K4Cu4OCl10 (C2/c): calculated and measured properties

Volume. In the lab it is 25.00 Å³/atom (diffraction) and 24.91 Å³/atom (diffraction). Calculations give 24.92 Å³/atom with r2SCAN+U and 24.88 Å³/atom with r2SCAN.

Density. Measurements give 2.78 g/cm³ (ponomarevite, measured specific gravity) and 2.72 g/cm³ (ponomarevite, calculated from X-ray cell). Calculations give 2.74 g/cm³ with r2SCAN+U and 2.74 g/cm³ with r2SCAN.